First-principles data

La$_3$SbBiAs (C2/c, monoclinic), P = 2 GPa | HISS+SOC | calculated electronic band gap 0.0 eV
SrTiSi$_2$O$_7$ (Cmcm, orthorhombic), under uniaxial strain of +1.5% in the [001] direction | HISS | calculated electronic band gap 6.8 eV
TiNb$_2$Mn$_3$ (P4/mmm, tetragonal), under uniaxial strain of +1% in the [100] direction | PBEsol | calculated electronic band gap 0.0 eV
LiHg$_2$TlTe$_2$Se$_2$ (C2, monoclinic) | HSE06 | calculated electronic band gap 0.7 eV
MgGa$_2$Se$_2$Te$_2$ (C2, monoclinic) | PBEsol+D3(BJ) | calculated electronic band gap 1.4 eV
ScPdSn (F-43m), on the lattice of ScNiSn | HSE06 | calculated electronic band gap 0.0 eV
Al$_4$NAs$_3$ (Amm2, orthorhombic) | AM05 | calculated electronic band gap 0.0 eV
Cu$_2$Ag (P4/nmm, tetragonal) | AM05 | calculated electronic band gap 0.0 eV
RhPd$_5$ (P4/mmm, tetragonal), -3% biaxial (100) strain at constant perpendicular cell length | TM | calculated electronic band gap 0.0 eV
tungstenite (WS$_2$) (P6$_3$/mmc, hexagonal), P = 4.5 GPa | HSE06+D3(BJ) | calculated electronic band gap 1.3 eV [measured: WS2 (2H, P63/mmc) at ambient pressure: band gap = 1.4 eV (bulk, indirect)]
NaInO$_2$ (P6$_3$/mmc, hexagonal) | HSE06 | calculated electronic band gap 3.5 eV [measured: NaInO2 (rhombohedral delafossite, R-3m): band gap = 3.9 eV (powder, diffuse reflectance spectroscopy)]
LaPtPdAu (Pmmm, orthorhombic) | PBEsol | calculated electronic band gap 0.0 eV
CdHgZn$_2$S$_4$ (R3m, rhombohedral), under uniaxial strain of -4.5% in the [11-20] direction | HSE06 | calculated electronic band gap 1.5 eV
SnPb$_3$S$_3$Se (Pmmm, orthorhombic) | HSE06 | calculated electronic band gap 0.2 eV
Mg2Pb2SnS5 (R3m), -1.2% uniaxial strain along [0001] | r²SCAN | calculated electronic band gap 0.6 eV
Si$_5$C (I-4m2, tetragonal), P = 2.5 GPa | mBEEF | calculated electronic band gap 0.0 eV
In$_3$Al$_4$P$_4$Bi$_3$ (R3m, rhombohedral) | HSE12 | calculated electronic band gap 0.0 eV
BiLuO$_3$ (R3c, rhombohedral) | DD-RSH-CAM | calculated electronic band gap 5.0 eV
Hg$_4$ZnS$_4$Se (R3m, rhombohedral) | HSE06 | calculated electronic band gap 0.6 eV
K$_2$PdH$_2$ (I4/mmm, tetragonal) | DD-RSH-CAM | calculated electronic band gap 2.1 eV
Pb$_3$S$_2$Se (Immm, orthorhombic) | LDA | calculated electronic band gap 0.0 eV
KRhTeSe (R3m, rhombohedral) | HSE06 | calculated electronic band gap 1.4 eV
ScAg$_2$Zn$_3$ (P6/mmm, hexagonal), in the ScPd$_2$Zn$_3$ lattice | HSE06 | calculated electronic band gap 0.0 eV
In$_2$Te (R-3m, rhombohedral), P = 2 GPa | HSE06 | calculated electronic band gap 0.0 eV